Calculated properties

formula & space group & case & theory & remark & result & measured \\
\hline
rhombohedral InVO3 & R3c & -1.2% uniaxial strain along [0001] & PBEsol & - & V/N 11.0 Å^3/atom & - \\
WMoS2Se2 & Pm & - & LDA & - & harmonic mean of the directional hole effective masses 0.767 m_0 & - \\
tetragonal CoNiSi2 & P4/mmm & - & GFN1-xTB (tight binding) & without LO-TO splitting & top zone-centre optical mode 315 1/cm & - \\
CoNi4Si10 & I4/mmm & - & GFN1-xTB (tight binding) & - & V/N 14.7 Å^3/atom & - \\
Ba2TaSnO6 & P4/mmm & +2.4% biaxial strain in the (100) plane & PET-OMat-S (machine-learned potential) & - & V/N 15.6 Å^3/atom & - \\
tetragonal HfZr2SiO8 & P-4m2 & - & PBE & - & volumetric mass density 6.528 g/cc; mean NN distance 1.989 angstrom; lattice parameter a 3.499 angstrom; unit-cell parameter c 10.74 angstrom; mean bond length between the Si site and its 4 nearest neighbours 1.915 angstrom & - \\
tetragonal ordered CoGe0.4Si0.6 & P4/mmm & at 8 GPa & rev-vdW-DF2 & - & calculated E_gap 0.00 eV & - \\
orthorhombic FeCoPdNi & Pmmm & - & PBE & - & volumetric mass density 9.396 g/cc; mean NN distance 2.568 angstrom; lattice parameter a 3.624 angstrom; b 3.638 angstrom; unit-cell parameter c 3.751 angstrom; mean bond length between the Co site and its 12 nearest neighbours 2.596 angstrom & - \\
cubic ruthenium disulfide & Pa-3 & on the lattice of RuSe2 & SevenNet-l3i5 (machine-learned potential) & - & minimum optical phonon frequency ω_min at the Γ point (imaginary modes negative) -46.83 1/cm & - \\
CdZnP2S6 & C2 & +1% biaxial strain in the (001) plane & PBE+D3(BJ) & - & conduction-band effective mass 0.28 m_0 & - \\
CaF2 & P42/mnm & - & PBE+D3(BJ) & - & V/N 15.9 Å^3/atom & CaF2 (Fm-3m): volume 13.58 Å³/atom (diffraction) \\
C54 titanium disilicide & Fddd & +2% biaxial strain in the (001) plane & BLYP & - & calculated E_gap 0.00 eV & unstrained TiSi2 (face-centred orthorhombic, Fddd): band gap 0 eV (a metal, no gap) \\
orthorhombic Cd8SSeTe6 & Pmm2 & +0.5% biaxial strain in the (100) plane & PBE & - & E(ε) − E(0) 0.268 meV per atom; mean biaxial stress (tension positive) 0.326 GPa & - \\
magnesium metagermanate ilmenite & - & - & PBE & - & Voigt–Reuss–Hill shear modulus 92.21 GPa; aggregate Young's modulus Y (VRH) 232.9 GPa; C11 333.9 GPa; C12 127.5 GPa; C13 73.12 GPa & - \\
PdRuSi2 & P21/m & +2% biaxial strain in the (001) plane & PBE & - & longest Si bond length in the first coordination shell 3.185 angstrom; lattice strain perpendicular to the (001) planes -1.527 % & - \\
tetragonal Sr2ZrNbO6 & P4/mmm & started as P4mm & PBE & - & density of electronic states g(E) within roughly 0.2 eV on either side of the Fermi level 0.224 states/eV per atom & - \\
trigonal In5BN6 & P31m & - & r²SCAN & - & conduction-band effective mass 0.06 m_0 & - \\
TiMoN2O2 & C2/m & - & GLLB-SC & doubtful & harmonic mean of the directional hole effective masses 2.615 m_0 & - \\
rhombohedral ordered SnSe0.5Te0.5 & R-3m & - & mBJ & doubtful: the gap is so narrow that the bands may be crossed or inverted & calculated minimum direct band gap 0.102 eV & - \\
monoclinic C3Si5 & Pm & - & r²SCAN & - & E_f 0.15 eV per atom & - \\
2H-CuInO2 & P63/mmc & +3% uniaxial strain along [0001] & AM05 & - & V/N 13.7 Å^3/atom & unstrained CuInO2 (R-3m): volume 13.60 Å³/atom (diffraction) \\
germanium & - & - & MS2 & - & V/N 22.8 Å^3/atom & volume 22.64 Å³/atom (298 K, diffraction) \\
monoclinic Ge6TeSe5 & Cm & +1.2% uniaxial strain along [001] & HSE06@PBE & doubtful: the step to a band edge, which was taken from another method's bands, may not hold here & calculated E_gap 0.38 eV & - \\
orthorhombic HfTi2NbO8 & Cmmm & - & PBEsol & - & magnetization M 0.07 Bohr magnetons per atom & - \\